Q: What does r2SCAN meta-GGA give for Zr2AuAg [No. 25] (on the lattice of Zr2AuZn)?
A: The computed Eg is 0.0 eV.

Q: What does r2SCAN meta-GGA give for Au2MnGeS4 [No. 82]?
A: The computed Eg is 0.6 eV.

Q: What does r2SCAN meta-GGA give for In4C3 [R-3m]?
A: The computed Eg is 0.0 eV.

Task: estimate the DFT-LDA result for half-Heusler HfPtGe [F-43m] (+2.4% uniaxial strain along [001]).
Answer: computed Eg 1.1 eV

Q: What does DFT (PBEsol) give for CaMg [Cmmm]?
A: The computed Eg is 0.0 eV.

Task: estimate the HSE06 hybrid DFT result for Pb3Zn2Se5 [No. 12] (on the lattice of Pb3Zn2S5).
Answer: computed Eg 0.6 eV

Task: estimate the optB88-vdW result for half-Heusler ZrRhBi (-1% biaxial strain in the (001) plane).
Answer: computed Eg 1.0 eV

Task: estimate the DFT (PBEsol) result for Be2Cd3STe4 [Imm2].
Answer: computed Eg 1.0 eV

Task: estimate the PBEsol+DMFT result for BaSrTiNbO6 [F-43m] (on the lattice of BaSrZrNbO6).
Answer: computed Eg 0.0 eV

Q: What does DFT (PBEsol) give for corundum-type vanadium sesquioxide (+0.8% uniaxial strain along [0001])?
A: The computed Eg is 0.0 eV.
In experiments on unstrained V2O3 (monoclinic, antiferromagnetic insulator, C2/c), the band gap is 0.75 eV (single crystal, optical conductivity).

Q: What does DFT (PBEsol) give for ordered In0.25Al0.75P [No. 25] (on the lattice of InAl3As4)?
A: The computed Eg is 1.5 eV.

Task: estimate the HSE06+D3(BJ) result for TiReS2Te2 [No. 156].
Answer: computed Eg 0.0 eV

Task: estimate the HSE06 hybrid DFT result for PtAuNi2Si2 [P3m1].
Answer: computed Eg 0.0 eV

Task: estimate the HSE06 hybrid DFT result for TiIr2Cu [No. 123].
Answer: computed Eg 0.0 eV

Task: estimate the HSEsol result for LaIrSiP [No. 129].
Answer: computed Eg 0.0 eV

Task: estimate the HSE06+D3(BJ) result for Zr3S5Te [P3m1] (+1.5% uniaxial strain along [11-20]).
Answer: computed Eg 0.0 eV

Task: estimate the r2SCAN meta-GGA result for CsSbTeO6 [P312].
Answer: computed Eg 3.5 eV

Q: What does PBE0 give for Rb2K2BeP2 [R-3m]?
A: The computed Eg is 2.3 eV.

Q: What does HSE12s give for RbFeSe2 [No. 15] (+1.6% biaxial strain in the (010) plane, other dimensions held)?
A: The computed Eg is 2.4 eV.

Q: What does WC give for Na2AgF3 [Immm]?
A: The computed Eg is 1.3 eV.

Q: What does r2SCAN meta-GGA give for CdBe3S3Se [Pmm2]?
A: The computed Eg is 3.1 eV.

Q: What does HSE06 hybrid DFT give for rock-salt MgSe [Fm-3m]?
A: The computed Eg is 2.7 eV.
As measured, MgSe (zinc blende, F-43m) has a band gap of 4.05 eV (300 K).

Q: What does HSE06+D3(BJ) give for As4O2Se3S [No. 1]?
A: The computed Eg is 0.9 eV.

Task: estimate the DD-RSH-CAM result for NaScCdH6 [No. 174].
Answer: computed Eg 3.7 eV